Compound; Space group; System; Method; Remark; Result; measured
InRhBr6; C2; sheet, 1 layer; r²SCAN+D3(BJ); doubtful; hole mass (harmonic mean over directions) 5.488 m_e; -
CoIrSc2; No. 123; substitutional titanium impurity at the scandium site, 1 in 16; r2SCAN meta-GGA; doubtful; "lattice constant a 4.506 Å; lattice constant c 3.162 Å; mean distance from the doped site to its 8 nearest neighbours 2.679 Å; change in volume per atom -0.730 %"; -
Gd2Te3; No. 62; -; HSE06 hybrid DFT; doubtful: it includes the strain energy of another functional's geometry; formation energy -1.61 eV per atom; -
Ag2ZrCl6; R-3; -; HSE06 hybrid DFT; -; calculated band gap 4.11 eV; -
alpha-BiI; C2/m; -; GW (G0W0 from r²SCAN); -; "calculated widest gap near the Fermi level 1.372 eV; calculated gap between filled and empty levels 1.372 eV"; band gap = 0.17 eV (roughly, a direct gap, at 80 K, by angle-resolved photoemission, on a single crystal)
LaMgNO; No. 29; (100) facet, 14.2 Å film; AM05; -; ionization potential 3.08 eV; -
Al2B2P3Sb; No. 160; (11-20) facet, 7.3 Å film; HSE06 hybrid DFT; doubtful: it includes the strain energy of another functional's geometry; surface energy 0.84 J/m²; -
HgLaPd2Zn; No. 22; -; DFT-LDA; -; density of states within about 0.4 eV of the Fermi level 0.520 states/eV per atom; -
Cl2INa; No. 194; -; PET-MAD-S 1.6 (machine-learned potential); -; formation energy -1.19 eV per atom; -
cubic antiperovskite Ca3GeO; Pm-3m; -; HSE06 hybrid DFT; -; "calculated widest gap near the Fermi level 0.512 eV; calculated gap between filled and empty levels 0.512 eV"; Ca3GeO (Imma): optical gap = 0.8 eV (from a Tauc plot for a direct gap, at room temperature, by diffuse reflectance, on a pressed powder)
MoSSe; Pnnm; sheet, 3 layers; DFT-LDA; -; hole mass (harmonic mean over directions) 1.070 m_e; -
Cd3Pd6Pt2Zn; No. 107; -; HSEsol; -; volume 15.3 Å³ per atom; -